First-principles data

When B2NAs [Pm] (+4.5% [001]/[010] shear strain) is calculated with DFT-r2SCAN, the nearest-neighbor distance averaged over all atoms is 1.679 Å, the shortest As nearest-neighbour distance is 1.926 Å and the largest As–ligand distance in the first coordination shell is 2.286 Å. We ran DFT-r2SCAN on tin [I4/mmm] (remark: doubtful) and found that its elastic tensor component C44 is 20.75 GPa, its ν_VRH is 0.283, its Vickers hardness predicted by an empirical model is 3.015 GPa, its longitudinal wave speed c_L in a polycrystal is 3.538 km s⁻¹, its transverse elastic wave velocity in the polycrystal is 1.948 km s⁻¹ and its θ_D from elastic constants is 193.2 K. Measurements on Sn (I41/amd) find a Poisson's ratio of 0.36, a Vickers hardness of 5 kgf/mm² (typical value), a longitudinal speed of sound of 3380 m/s (293 K) and a transverse speed of sound of 1594 m/s (293 K). Measurements on Sn (phase not stated) find a Debye temperature of 195 K (calorimetric, low-temperature limit). We ran DFT-PBEsol on tetragonal CrB [I41/amd] (-1.5% uniaxial strain along [100]) and found that its unit-cell edge length c is 15.58 Å, its density is 6.466 g/cm³, its nearest-neighbor distance averaged over all atoms is 1.946 Å, its shortest B nearest-neighbour distance is 1.756 Å and its largest B–ligand distance in the first coordination shell is 1.773 Å. In the lab, unstrained CrB (MoB type (low-temperature modification), I41/amd) shows a = 2.94, c = 15.72 Å. In the lab, unstrained CrB (tetragonal, I41/amd) shows a density of 6200 kg/m³. We ran DFT-r2SCAN on a sheet of PbSe (+1% uniaxial strain in its plane, at right angles to a shortest lattice vector) and found that its ionisation energy is 4.60 eV. We ran DFT-PBE on ordered Mg0.375Zn0.625O [Pm] and found that its m_h* (harmonic average over directions) is 0.831 m₀. We ran DFT-PBEsol on Al2TaTi [Amm2] (under biaxial strain of -1% in the (010) plane) and found that its calculated band gap is 0.00 eV. When ordered Zn0.5Cd0.5Cu2O3 [Cm] is calculated with DFT-PBEsol, the near-Fermi-level density of states (DOS, window half-width ≈ 0.4 eV) is 0.364 states/eV per atom. We ran DFT-PBE on tetragonal strontium carbide (uniaxially strained by +3% along [001]) and found that its lowest zone-centre optic mode frequency (negative when imaginary) is 173.1 1/cm. When InAl2Sc3N6 [P1] (P1 configuration) is calculated with LAK, the m_e* is 0.55 m₀. When ordered Ge0.875Si0.125 [Cmm2] (under biaxial strain of -1% in the (001) plane) is calculated with DFT-r2SCAN, the average volume per atom is 22.0 A^3/atom. We ran GFN1-xTB (tight binding) on wurtzite aluminum phosphide and found that its modulus of rigidity (Hill average) is 36.90 GPa, its Hill Young's modulus E_H is 93.64 GPa, its elastic tensor component C11 is 120.9 GPa, its elastic tensor component C12 is 46.93 GPa, its elastic tensor component C13 is 33.10 GPa and its elastic tensor component C33 is 139.4 GPa. We ran vdW-DF-C09 on BiIn3Ni8 [P-6m2] and found that its enthalpy of formation is 0.07 eV/atom. We ran PET-OMat-S (machine-learned potential) on Al2HgPd4Li [R-3m] and found that its compression modulus is 108 GPa. When TaGe [P6_3/mmc] is calculated with revTPSS (remark: doubtful: it includes the strain energy of another functional's geometry), the enthalpy of formation is 0.46 eV/atom. When layered lithium niobite (under biaxial strain of +2% in the (11-20) plane) is calculated with optB88-vdW, the m_h* (harmonic average over directions) is 0.690 m₀. We ran DFT-PBE on NbSiC2 [R3m] (+5.4% [11-20]/[1-100] shear strain) and found that its nearest-neighbor distance averaged over all atoms is 1.953 Å, its shortest C nearest-neighbour distance is 1.907 Å and its largest C–ligand distance in the first coordination shell is 2.068 Å. When a two-dimensional structure of ordered Hf0.5Ti0.5S3 (-2% equibiaxial in-plane strain) is calculated with PET-MAD-S 1.6 (machine-learned potential), the strain energy is 7.179 meV per atom and the mean in-plane stress (σ_xx + σ_yy)/2 (negative in compression) is -2.692 N/m. When Ti2SnSr3O9 [P4/mmm] is calculated with SevenNet-l3i5 (machine-learned potential), the enthalpy of formation is -2.82 eV/atom. When rock salt lanthanum nitride (uniaxially strained by +1.2% along [001]) is calculated with MACE-MPA-0 (machine-learned potential), the strain energy is 1.092 meV per atom and the axial stress under uniaxial loading (tensile positive) is 1.540 GPa. We ran PBE0 on ordered Ge0.75Si0.25 [P3m1] and found that its calculated direct band gap is 1.346 eV. When Ga3N2P [Amm2] is calculated with PBE+D4, the average volume per atom is 14.3 A^3/atom. When ordered ReS0.75SeTe0.25 [Pm] is calculated with rev-vdW-DF2, the near-Fermi-level density of states (DOS, window half-width ≈ 0.4 eV) is 0.314 states/eV per atom. We ran DFT-PBEsol on ordered W0.25Mo0.75N [P6_3mc] and found that its enthalpy of formation is -0.56 eV/atom. When rhombohedral tungsten disulfide is calculated with DFT (LDA), the calculated band gap is 0.86 eV. In experiments on it, the optical gap is 2.07 eV (3R).